First-principles data

Q: What does DFT-PBE give for tetragonal TaNbRu2 (P4/mmm)?
A: The density of states within about 0.2 eV of the Fermi level is 0.892 states/eV per atom and the mean Fermi velocity is 3.878 10⁵ m/s.

Task: estimate the DFT (LDA) result for hexagonal MoP (+1.5% uniaxial strain along [1-100], other dimensions held).
Answer: density of states within about 0.2 eV of the Fermi level 0.403 states/eV per atom, mean Fermi velocity 6.066 10⁵ m/s, Drude plasma energy (mean over directions) 5.485 eV, resistivity times mean free path, ρλ (mean over directions) 10.96 10⁻¹⁶ Ω m², energy relative to the unstrained cell 3.716 meV/atom and uniaxial stress, positive in tension 5.546 GPa

Q: What does DFT-PBEsol give for Nb2SC MAX phase (P63/mmc)?
A: The density of states within about 0.2 eV of the Fermi level is 0.410 states/eV per atom.

Q: What does DFT-PBE give for tetragonal TiMoN (I41md)?
A: The density of states within about 0.2 eV of the Fermi level is 0.824 states/eV per atom.

Q: What does DFT (LDA) give for AlB2-type TaB2 (-2% biaxial strain in the (11-20) plane)?
A: The density of states within about 0.2 eV of the Fermi level is 0.300 states/eV per atom, the mean Fermi velocity is 9.274 10⁵ m/s, the Drude plasma energy (mean over directions) is 9.262 eV and the resistivity times mean free path, ρλ (mean over directions) is 5.847 10⁻¹⁶ Ω m².

Experiment gives Tl (Im-3m) a C11 of 43 GPa (at 523 K, by inelastic neutron scattering) and a C12 of 39 GPa (at 523 K, by inelastic neutron scattering). Experiment gives Tl (P63/mmc) a shear modulus of 2.67 GPa and a Young's modulus of 8 GPa (298 K).
Q: What does DFT-PBE give for Tl (Im-3m)?
A: The density of states within about 0.2 eV of the Fermi level is 0.457 states/eV per atom, the mean Fermi velocity is 12.48 10⁵ m/s, the shear modulus (Hill average) is 6.11 GPa, the Young's modulus (Hill average) is 17.03 GPa, the elastic constant C11 is 30.60 GPa and the elastic constant C12 is 24.46 GPa.

Task: estimate the optB86b-vdW result for tetragonal ScCu2 (I4/mmm).
Answer: density of states within about 0.2 eV of the Fermi level 0.389 states/eV per atom and mean Fermi velocity 5.015 10⁵ m/s

As measured, unstrained Li (Im-3m) has a plasma energy of 6.4 eV (by fitting optical data).
Q: What does DFT-PBEsol give for cubic Li (Fm-3m) (+3.6% biaxial strain in the (110) plane)?
A: The density of states within about 0.2 eV of the Fermi level is 0.488 states/eV per atom, the mean Fermi velocity is 8.113 10⁵ m/s, the Drude plasma energy (mean over directions) is 6.530 eV, the resistivity times mean free path, ρλ (mean over directions) is 9.853 10⁻¹⁶ Ω m² and the mean in-plane stress, positive in tension is 0.869 GPa.

Task: estimate the DFT (LDA) result for Nb2AlC MAX phase (P63/mmc) (-3% biaxial strain in the (10-10) plane).
Answer: density of states within about 0.2 eV of the Fermi level 0.395 states/eV per atom

Task: estimate the DFT-PBEsol result for 211 MAX phase Ti2AlC (+2% biaxial strain in the (0001) plane).
Answer: density of states within about 0.2 eV of the Fermi level 0.329 states/eV per atom, energy relative to the unstrained cell 11.62 meV/atom and mean in-plane stress, positive in tension 6.628 GPa

Q: What does optB88-vdW give for AlB2-type ScB2 (+1.6% biaxial strain in the (10-10) plane)?
A: The density of states within about 0.2 eV of the Fermi level is 0.313 states/eV per atom and the mean Fermi velocity is 5.773 10⁵ m/s.

Q: What does DFT-PBEsol give for hexagonal YPt5 (P6/mmm)?
A: The density of states within about 0.2 eV of the Fermi level is 0.722 states/eV per atom, the Drude plasma energy (mean over directions) is 5.306 eV, the Drude plasma energy (in the basal plane) is 4.654 eV, the Drude plasma energy (along c) is 6.414 eV, the resistivity times mean free path, ρλ (mean over directions) is 9.530 10⁻¹⁶ Ω m² and the resistivity times mean free path, ρλ (in the basal plane) is 12.33 10⁻¹⁶ Ω m².

Task: estimate the DFT (r2SCAN) result for tetragonal TiAgAl (I4mm).
Answer: density of states within about 0.2 eV of the Fermi level 0.455 states/eV per atom, mean Fermi velocity 4.177 10⁵ m/s, shear modulus (Hill average) 63.10 GPa, Young's modulus (Hill average) 160.8 GPa, elastic constant C11 196.8 GPa and elastic constant C12 76.69 GPa

Task: estimate the optB88-vdW result for hcp Re (P63/mmc) (at 2.5 GPa).
Answer: density of states within about 0.2 eV of the Fermi level 0.818 states/eV per atom, Drude plasma energy (mean over directions) 7.657 eV, Drude plasma energy (in the basal plane) 7.046 eV, Drude plasma energy (along c) 8.752 eV, resistivity times mean free path, ρλ (mean over directions) 5.838 10⁻¹⁶ Ω m² and resistivity times mean free path, ρλ (in the basal plane) 6.850 10⁻¹⁶ Ω m²

Q: What does DFT-PBEsol give for tetragonal CsBi (P4/mmm)?
A: The density of states within about 0.2 eV of the Fermi level is 0.434 states/eV per atom, the mean Fermi velocity is 8.787 10⁵ m/s, the shear modulus (Hill average) is 19.95 GPa, the Young's modulus (Hill average) is 47.29 GPa, the elastic constant C11 is 57.77 GPa and the elastic constant C12 is 0.26 GPa.

Q: What does optB88-vdW give for monoclinic TaTiMo2 (P2/m) (on the lattice of TaWMo2)?
A: The density of states within about 0.2 eV of the Fermi level is 1.221 states/eV per atom and the mean Fermi velocity is 3.665 10⁵ m/s.

Task: estimate the DFT-PBE result for Ti3AlC (Pm-3m).
Answer: density of states within about 0.2 eV of the Fermi level 0.603 states/eV per atom

Task: estimate the DFT-PBEsol result for tetragonal NbRuRhAl (P4mm).
Answer: density of states within about 0.2 eV of the Fermi level 0.638 states/eV per atom, mean Fermi velocity 4.040 10⁵ m/s, shear modulus (Hill average) 92.47 GPa, Young's modulus (Hill average) 244.4 GPa, elastic constant C11 335.7 GPa and elastic constant C12 151.8 GPa

Measurements on K (bcc, Im-3m) find a shear modulus of 1.3 GPa and a Young's modulus of 3.53 GPa (90 K).
Q: What does DFT-PBEsol give for cubic K (Fm-3m)?
A: The density of states within about 0.2 eV of the Fermi level is 0.758 states/eV per atom, the mean Fermi velocity is 8.097 10⁵ m/s, the shear modulus (Hill average) is 1.30 GPa, the Young's modulus (Hill average) is 3.50 GPa, the elastic constant C11 is 4.24 GPa and the elastic constant C12 is 3.48 GPa.

Q: What does DFT (r2SCAN) give for infinite-layer CaCuO2 (at 10 GPa)?
A: The density of states within about 0.2 eV of the Fermi level is 0.167 states/eV per atom, the mean Fermi velocity is 6.911 10⁵ m/s, the Drude plasma energy (mean over directions) is 4.522 eV, the Drude plasma energy (in the basal plane) is 5.518 eV, the Drude plasma energy (along c) is 0.685 eV and the resistivity times mean free path, ρλ (mean over directions) is 17.49 10⁻¹⁶ Ω m².

Q: What does DFT (r2SCAN) give for CsCl-type IrAl (at 4 GPa) (remark: doubtful)?
A: The density of states within about 0.2 eV of the Fermi level is 0.197 states/eV per atom and the mean Fermi velocity is 4.315 10⁵ m/s.

Task: estimate the DFT-PBEsol result for TaSi2C3 (P3m1).
Answer: density of states within about 0.2 eV of the Fermi level 0.397 states/eV per atom, shear modulus (Hill average) 100.6 GPa, Young's modulus (Hill average) 260.9 GPa, elastic constant C11 415.1 GPa, elastic constant C12 124.2 GPa and elastic constant C13 102.4 GPa

Task: estimate the DFT (LDA) result for L21 TaNi2Ga.
Answer: density of states within about 0.2 eV of the Fermi level 0.527 states/eV per atom and mean Fermi velocity 3.733 10⁵ m/s

Q: What does DFT (r2SCAN) give for A15 Zr3Sn (Pm-3n)?
A: The density of states within about 0.2 eV of the Fermi level is 1.327 states/eV per atom.